DFT results

Crystal, Symmetry, Method, Remark, Result, observed
La₅AcIn₂, No. 123, PBEsol, -, volume 31.5 Å3/atom, -
Na₂Tl₂SiSe₄, No. 18, r²SCAN+rVV10, -, volume 28.6 Å3/atom, -
Ti₄CNF₄, No. 10, r²SCAN+rVV10, -, minimum ħω_p over polarizations 0.18 eV; flat-surface absorptance averaged over the solar spectrum 43 %; plasmonic quality factor −ε1/ε2 at 633 nm 0.00; reflectance R at λ = 633 nm 54 %; reflectance contrast between polarisations at 633 nm 16 points, -
K₃TaF₈ (potassium octafluorotantalate), No. 186, HSE06, -, volume 16.0 Å3/atom, "volume = 15.53 Å³/atom (298 K, diffraction)"
Li₂Ge₃ON₄, No. 4, r²SCAN+rVV10, -, magnetization M 0.00 μ_B/atom, -
Pb₃BiCuSnTe₆, No. 173, r2SCAN, -, computed direct band gap 0.64 eV, -
CoScO₃, No. 161, r2SCAN, -, electronic part of the relative permittivity (εel) 7.97; min ω_opt(Γ) 241 cm^-1; top of the phonon spectrum at Γ with the LO–TO correction applied 677 cm^-1, -
K2UTiO6, C2/m, r2SCAN, without LO-TO splitting, top zone-centre optical mode 840 cm^-1, -
Rb2Cd(SeO3)2, R-3m, HSE06, -, ΔEf -1.28 eV/atom, -
ZnThTeO₆, No. 149, HSE06 with spin-orbit coupling, -, HSE06 single-axis weight of the spin polarisation at the bottom of the conduction band 53 %; HSE06 spin splitting at the conduction band minimum 1 meV; bandgap calculated using HSE06 with SOC 4.79 eV; HSE06 spin-splitting energy ΔE at the VBM 84 meV; Rashba spin-orbit coupling parameter at the bottom of the conduction band in HSE06 0.06 eV Å; overall uniaxial spin fraction at the conduction band minimum in HSE06 53 %, -
NaCaI₃, No. 161, r²SCAN+rVV10, -, heavier-carrier mean m* 1.87 m₀; heavier-to-lighter carrier mean effective mass ratio 2.11, -
TaNbO2Cl4, P-1, r²SCAN+rVV10, -, magnetization M 0.00 μ_B/atom, -
rhombohedral Cr2Se3, R-3, r2SCAN, -, maximum local magnetic moment 3.02 μ_B; saturation magnetisation μ_0M_s 0.68 T; abs((N_↑ − N_↓)/(N_↑ + N_↓)) at EF 100 %; E(lowest non-FM order) − E(FM) 17 meV per magnetic atom, "ordered moment = 2.6 μB (for Cr, 6.5 K, quoted from the magnetic structure study of Adachi et al.)"
InNbWO6, Imma, r2SCAN, -, ΔEf -2.29 eV/atom, -
Mg₂RuH₂, No. 139, r2SCAN, -, computed direct band gap 0.23 eV, -
Na₂TiO₂S, No. 15, HSE06, without LO-TO splitting, top zone-centre optical mode 718 cm^-1, -
UO₃ (uranium(VI) oxide), No. 71, r²SCAN+D4, -, computed direct band gap 1.82 eV, UO3 (P21): band gap = 2.17 eV (experimental value quoted from Idriss)
SrHg₂, No. 191, r²SCAN+rVV10, -, "maximum directional plasma frequency ωp,max 4.95 eV; range of the plasma energy ħω_p over all directions (highest minus lowest) 0.54 eV", -
Li₂ZnSe₂, No. 156, r2SCAN, -, electronic contribution to the dielectric constant from r2SCAN 5.41, -
zincblende manganese(II) selenide, No. 216, HSE06, -, computed direct band gap 3.30 eV; ρ 4.32 g/cm³, MnSe (F-43m): band gap = 3.4 eV (film); MnSe (Fm-3m): density = 5.55 g/cm³ (288 K)
Ba₂Nb₂O₇, No. 46, "PBEsol, of the electrons alone, at long wavelengths", -, refractive index (RI) 2.270; birefringence 0.065, -
ScZr₂O₅Br, No. 59, G0W0 from r²SCAN, -, minimum direct band gap Eg (G0W0 on r2SCAN) 5.48 eV; G₀W₀/r²SCAN gap difference Eg(direct) − Eg(fundamental) 0.21 eV, -
Ac₃Sn, No. 221, linear response in PBEsol, -, electron-phonon interaction constant λ 0.76, -
Pa₃Co₃Sb₄, No. 220, Slack's formula on r²SCAN's elastic constants, -, lattice thermal conductivity at 300 K from the Slack model 5.4 W/(m·K), -
GaAlGeO₅, No. 9, r2SCAN, -, electron effective mass 0.34 m₀, -
RuAsP, No. 31, r²SCAN+rVV10, -, computed band-gap energy 0.60 eV, RuAsP (phase not stated): band gap = 0.8 eV
SrMg₂N₂, No. 194, r²SCAN+rVV10, -, "conduction-band density of states effective mass 0.24 m₀; electron effective mass in the lightest direction 0.21 m₀; maximum directional electron effective mass 0.27 m₀; interband spacing to the next-higher band at the electron band edge 0.68 eV; m*_DOS,h 1.77 m₀; mh* along the lightest direction 0.58 m₀", -
MgAl2O4, R32, r2SCAN, -, magnetization M 0.00 μ_B/atom, -
LuCoGa₅, No. 123, PBEsol, -, "e-ph-limited resistivity at 300 K, minimised over current direction 10.72 uOhm cm; ρ_max/ρ_min over crystal directions 1.90; resistivity due to phonon scattering at 77 K, calculated with Ziman's formula 2.08 uOhm cm; relative temperature coefficient of the electron-phonon resistivity, d(ln ρ)/dT, at 300 K 0.36 % per K; Drude relaxation time at 300 K 16.0 fs; Drude plasma frequency ωp from PBEsol 4.90 eV", -
HgGeF₆, No. 148, r2SCAN, -, ρ 6.00 g/cm³; E_compound − E_competing phases -92 meV per atom; E_coh 3.48 eV/atom, -
SbPI₆, No. 146, r2SCAN, -, electronic contribution to the dielectric constant from r2SCAN 6.02, -
ThIrSe, No. 129, r2SCAN, -, ΔEf -1.34 eV/atom, -